Calculated properties

| Compound | Space group | expt. | Functional | Volume [Å³ per atom] |
|---|---|---|---|---|
| La2Mg17O20 | Cmcm | - | r2SCAN+U | 10.6 |
| sodium germanide | I41/a, no. 88 | - | r²SCAN | 21.8 |
| Ti2TaRe5N12 | Amm2, no. 38 | - | r²SCAN | 10.8 |
| AlTe | P63/mmc | - | r2SCAN+rVV10 | 31.4 |
| CdBe3Te4 | I-42m, no. 121 | - | r2SCAN+rVV10 | 25.1 |
| Mg9In14GeS32 | R3m, no. 160 | - | r²SCAN | 22.2 |
| pentavanadium octasulfide | C2/m, no. 12 | - | r²SCAN | 17.4 |
| GeV2O7 | C2/m, no. 12 | - | r2SCAN+rVV10 | 10.7 |
| BaCu7HgIn7O16 | C2/m, no. 12 | - | HSE06 | 14.5 |
| Ba2ZrSe4 | I4/mmm, no. 139 | - | vdW-DF3-opt2 | 31.0 |
| Ga26BiAs27 | F-43m, no. 216 | - | r2SCANh | 23.1 |
| YGaS2 | R-3m, no. 166 | - | r²SCAN | 24.0 |
| Sr16CuHf15O45F3 | R3, no. 146 | - | r²SCAN | 13.8 |
| GaWO3(OH)3 | P63 | - | r2SCAN+rVV10 | 10.6 |
| tantalum hemicarbide | P63mc, no. 186 | Ta2C (P-3m1): volume 13.77 Å³/atom (293 K, diffraction) | PBEsol | 13.6 |
| Ga(NH2)F2 | P212121, no. 19 | - | vdW-DF3-opt2 | 9.3 |
| NaLiCr2O7 | Cmcm, no. 63 | - | r2SCAN+rVV10 | 16.2 |
| NaSr7Ti8N16 | P4mm, no. 99 | - | r²SCAN | 14.4 |
| Ti2IrO6 | P42/mnm, no. 136 | - | r2SCANh | 10.5 |
| AcMgSi | P4/nmm, no. 129 | - | r²SCAN | 26.5 |
| MgV2F12 | R-3 | - | r2SCAN+U+rVV10 | 12.0 |
| AgGe10O16 | C2 | - | r²SCAN | 11.7 |
| NiAu31Tl15PbSb4P28 | Pm | - | LDA | 20.6 |
| NaCa4Ag2Te6 | P-3m1 | - | r²SCAN | 30.9 |